First-principles data

According to DFT-PBEsol, AuGeAs2 (C2/m) (+0.75% (010) biaxial strain) (remark: without LO-TO splitting) has a highest-frequency Γ mode without LO–TO splitting of 229 1/cm. According to DFT-r2SCAN, CuRuZr4 (Cmmm) (+1% (100) biaxial strain) (remark: without LO-TO splitting) has a highest-frequency Γ mode without LO–TO splitting of 225 1/cm. At the DFT-r2SCAN level, AlMg2NaS4 (I-42m) (+2.4% biaxial strain in (100), no Poisson relaxation) (remark: without LO-TO splitting) shows a highest-frequency Γ mode without LO–TO splitting of 419 1/cm. At the GFN1-xTB (tight binding) level, GeBi2Te4 (R-3m) (-1.5% uniaxial deformation along [0001], cell otherwise fixed) (remark: without LO-TO splitting) shows a highest-frequency Γ mode without LO–TO splitting of 178 1/cm. In the lab, unstrained GeBi2Te4 (R-3m) shows a highest zone-centre phonon of 159.8 cm⁻¹ (single crystal, 4 K, Raman scattering). According to DFT (LDA), SbGaO2S (P4mm) (remark: without LO-TO splitting) has a highest-frequency Γ mode without LO–TO splitting of 544 1/cm. According to r2SCAN+D3(BJ), tetradymite-type Bi2Se2Te (pressurized to 3 GPa) (remark: without LO-TO splitting) has a highest-frequency Γ mode without LO–TO splitting of 181 1/cm. Experimentally, Bi2Se2Te (rhombohedral tetradymite-type, R-3m) at ambient pressure has a highest zone-centre phonon of 159 cm⁻¹ (300 K, polarised micro-Raman). According to DFT-HSE06, Ba4As2HBr (R-3m) (+1.5% (0001) biaxial strain) (remark: without LO-TO splitting) has a highest-frequency Γ mode without LO–TO splitting of 579 1/cm. At the DFT-HSE06 level, MoLuO4F (P-1) (remark: without LO-TO splitting) shows a highest-frequency Γ mode without LO–TO splitting of 1008 1/cm. At the DFT (LDA) level, Lu3MgO (Pm-3m) (remark: without LO-TO splitting) shows a highest-frequency Γ mode without LO–TO splitting of 405 1/cm. According to DFT-r2SCAN, Ruddlesden-Popper ZrBa2O4 (remark: without LO-TO splitting) has a highest-frequency Γ mode without LO–TO splitting of 533 1/cm. According to EAM (force field), PdTa3 (Cmmm) (remark: doubtful: it relaxed to a cell whose proportions differ from the given one's by over 8%; without LO-TO splitting) has a highest-frequency Γ mode without LO–TO splitting of 171 1/cm. At the DFT-r2SCAN level, In2Sb (P6_3/mmc) (cell parameters taken from In2Bi) (remark: without LO-TO splitting) shows a highest-frequency Γ mode without LO–TO splitting of 97 1/cm. At the HSE06+D3 level, argon (Ar) (Pm-3n) (pressurized to 3 GPa) (remark: without LO-TO splitting) shows a highest-frequency Γ mode without LO–TO splitting of 191 1/cm. According to MACE-MPA-0 (machine-learned potential), BiIn4Sb3 (I4mm) (remark: without LO-TO splitting) has a highest-frequency Γ mode without LO–TO splitting of 140 1/cm. At the PET-MAD-S 1.6 (machine-learned potential) level, L12 TiAl3 (Pm-3m) (+1.5% shear strain between [110] and [001]) (remark: without LO-TO splitting) shows a highest-frequency Γ mode without LO–TO splitting of 366 1/cm. At the rVV10 level, SiGeS4 (I4_1/a) (remark: without LO-TO splitting) shows a highest-frequency Γ mode without LO–TO splitting of 560 1/cm. At the r2SCAN+rVV10 level, Mo2S2SeTe (P3m1) (remark: without LO-TO splitting) shows a highest-frequency Γ mode without LO–TO splitting of 383 1/cm. According to DFT-PBEsol, AlGa2ScSb4 (C2/m) (remark: without LO-TO splitting) has a highest-frequency Γ mode without LO–TO splitting of 222 1/cm. At the DFT-r2SCAN level, Ca3WO6 (C2/m) (-1.5% uniaxial strain along [100]) (remark: without LO-TO splitting) shows a highest-frequency Γ mode without LO–TO splitting of 829 1/cm. Measurements on unstrained Ca3WO6 (P21/c) find a highest zone-centre phonon of 811 cm⁻¹ (powder, Raman). At the optB88-vdW level, molybdenum monophosphide (MoP) (P-6m2) (+2.4% shear deformation between [11-20] and [0001]) (remark: without LO-TO splitting) shows a highest-frequency Γ mode without LO–TO splitting of 407 1/cm. As measured, unstrained MoP (P-6m2) has a highest zone-centre phonon of 409 cm⁻¹ (single crystal, Raman at room temperature). At the DFT-PBEsol level, NaBrF2 (P6_3/mmc) (-1.5% strain applied along the [0001] axis) (remark: without LO-TO splitting) shows a highest-frequency Γ mode without LO–TO splitting of 526 1/cm. According to DFT-PBEsol, BiSF (P6_3mc) (remark: without LO-TO splitting) has a highest-frequency Γ mode without LO–TO splitting of 275 1/cm. According to HISS, YPdP (P63/mmc) (+2% biaxial strain in the (0001) plane) (remark: without LO-TO splitting) has a highest-frequency Γ mode without LO–TO splitting of 280 1/cm. At the DFT-HSE06 level, RhSrGe3 (I4mm) (remark: without LO-TO splitting) shows a highest-frequency Γ mode without LO–TO splitting of 240 1/cm. According to DFT-r2SCAN, BiPd3 (Pmmn) (remark: without LO-TO splitting) has a highest-frequency Γ mode without LO–TO splitting of 163 1/cm. At the DFT-PBEsol level, Tl3BiSe3 (R3m) (remark: without LO-TO splitting) shows a highest-frequency Γ mode without LO–TO splitting of 164 1/cm. According to DFT-HSE06, TcBa2H7 (Cm) (+4.5% shear deformation between [001] and [010]) (remark: doubtful: the cell may not be fully relaxed; without LO-TO splitting) has a highest-frequency Γ mode without LO–TO splitting of 1954 1/cm. According to DFT-PBEsol, InB3Sb2As2 (Amm2) (-4.5% (001) biaxial strain) (remark: without LO-TO splitting) has a highest-frequency Γ mode without LO–TO splitting of 609 1/cm. At the rVV10 level, PtS6F2 (C2/m) (cell parameters taken from NiS6F2) (remark: without LO-TO splitting) shows a highest-frequency Γ mode without LO–TO splitting of 512 1/cm. According to DFT-HSE06, AlIr2ZrY (I-4m2) (remark: without LO-TO splitting) has a highest-frequency Γ mode without LO–TO splitting of 342 1/cm. According to DFT-PBEsol, HgCd3STe3 (P3m1) (-0.5% strain applied along the [11-20] axis) (remark: without LO-TO splitting) has a highest-frequency Γ mode without LO–TO splitting of 264 1/cm. At the DFT-PBEsol level, PtRu2Hf3 (P4/mmm) (remark: without LO-TO splitting) shows a highest-frequency Γ mode without LO–TO splitting of 189 1/cm.